At the B3LYP level, Ba5(BO3)3F (Pnma) shows a volume of 16.9 Å³/atom. Experimentally, it has a volume of 16.12 Å³/atom (293 K, diffraction). According to rVV10, rhombohedral perovskite CsGeI3 has a volume of 43.3 Å³/atom. As measured, it has a volume of 42.79 Å³/atom (293 K, diffraction). At the RPBE level, KB3O5 (P21/c) shows a volume of 13.4 Å³/atom. At the PBE level, α-Cd3P2 shows a volume of 24.4 Å³/atom. Experimentally, Cd3P2 (Pn-3m) has a volume of 22.25 Å³/atom (diffraction). At the revPBE+D3 level, CsOs2O6 (Fd-3m) shows a volume of 14.8 Å³/atom. At the BLYP level, alpha-BeCl2 (remark: it relaxed far from the starting structure) shows a volume of 75.7 Å³/atom. Experiment gives it a volume of 22.58 Å³/atom (diffraction). At the PBE level, chalcopyrite-type ZnGeP2 shows a volume of 20.5 Å³/atom. In experiments on ZnGeP2 (I-42d), the volume is 20.05 Å³/atom (diffraction). According to rev-vdW-DF2, rock-salt BaSe (Fm-3m) has a volume of 35.9 Å³/atom. In the lab, it shows a volume of 35.94 Å³/atom (diffraction). At the LDA level, C15 HfCo2 (Fd-3m) shows a volume of 12.5 Å³/atom. In experiments on it, the volume is 13.68 Å³/atom (diffraction). At the RPBE level, α-Sr3(PO4)2 shows a volume of 13.9 Å³/atom. Experimentally, it has a volume of 12.76 Å³/atom (diffraction). At the PBE+D3 level, Re2O7 (P212121) (remark: D3 may have made this false) shows a volume of 14.9 Å³/atom. Measurements on Re2O7 (P212121) find a volume of 14.38 Å³/atom (diffraction). At the MS2 level, CsSbSe2 (P21/c) shows a volume of 36.5 Å³/atom. In the lab, it shows a volume of 35.65 Å³/atom (diffraction). According to PBEsol, rock-salt EuTe has a volume of 32.4 Å³/atom. As measured, EuTe (Fm-3m) has a volume of 35.68 Å³/atom (diffraction). At the revPBE+D3 level, Li2ZnGe (F-43m) shows a volume of 13.1 Å³/atom. As measured, it has a volume of 14.28 Å³/atom (diffraction). At the BLYP level, OsO4 (C2/c) (remark: it relaxed far from the starting structure) shows a volume of 72.3 Å³/atom. In the lab, OsO4 (C2) shows a volume of 16.43 Å³/atom (diffraction). According to r2SCAN+D3, cubic NaClO3 has a volume of 13.7 Å³/atom. Experimentally, NaClO3 (P213) has a volume of 14.05 Å³/atom (diffraction). At the r2SCAN0 level, hcp Hf shows a volume of 22.7 Å³/atom. As measured, Hf (P63/mmc) has a volume of 22.38 Å³/atom (diffraction). At the RPBE level, diopside (CaMgSi2O6) (C2/c) shows a volume of 11.9 Å³/atom. When CaMgSi2O6 (C2/c) is measured, the volume is 10.98 Å³/atom (diffraction). According to vdW-DF3-opt2, ferroelectric LiNbO3 (R3c) has a volume of 10.6 Å³/atom. Measurements on it find a volume of 10.62 Å³/atom (293 K, diffraction). According to r2SCANh, ThSi2 (P6/mmm) has a volume of 20.3 Å³/atom. Experimentally, ThSi2 (P6/mmm) has a volume of 19.35 Å³/atom (diffraction). At the HSE06+D3 level, Ga4SnSe7 (Pc) (remark: D3 may have made this false) shows a volume of 25.6 Å³/atom. In experiments on it, the volume is 26.25 Å³/atom (293 K, diffraction). At the vdW-DF-cx level, CdCl2 (R-3m) shows a volume of 25.1 Å³/atom. Measurements on CdCl2 (R-3m) find a volume of 24.94 Å³/atom (diffraction). At the revPBE+D3 level, CuAs2O4 (P42/mbc) shows a volume of 14.9 Å³/atom. When CuAs2O4 (P42/mbc) is measured, the volume is 14.69 Å³/atom (diffraction). According to MS2, marcasite-type RuAs2 (Pnnm) has a volume of 16.5 Å³/atom. Experimentally, it has a volume of 16.61 Å³/atom (diffraction). According to r2SCANh, hcp Os has a volume of 13.9 Å³/atom. In experiments on it, the volume is 13.99 Å³/atom (diffraction). At the HSE06+D3 level, CsBi3Se5 (Pnma) shows a volume of 30.8 Å³/atom. As measured, it has a volume of 32.86 Å³/atom (293 K, diffraction). According to optB86b-vdW, β-AgI has a volume of 34.9 Å³/atom. As measured, it has a volume of 34.03 Å³/atom (diffraction). At the r2SCAN+D4 level, rock-salt ThC shows a volume of 19.1 Å³/atom. According to vdW-DF-cx, Ca2N (R-3m) has a volume of 23.2 Å³/atom. As measured, it has a volume of 24.02 Å³/atom (298 K, diffraction). At the PBE level, wurtzite CdS (P63mc) shows a volume of 26.0 Å³/atom. In experiments on CdS (P63mc), the volume is 25.12 Å³/atom (diffraction). At the HSE06+D3 level, BaYb2CuO5 (Pnma) shows a volume of 12.8 Å³/atom. In experiments on it, the volume is 13.28 Å³/atom (diffraction). At the RPBE level, ScAlO3 perovskite (Pnma) shows a volume of 9.8 Å³/atom. In experiments on it, the volume is 9.30 Å³/atom (diffraction).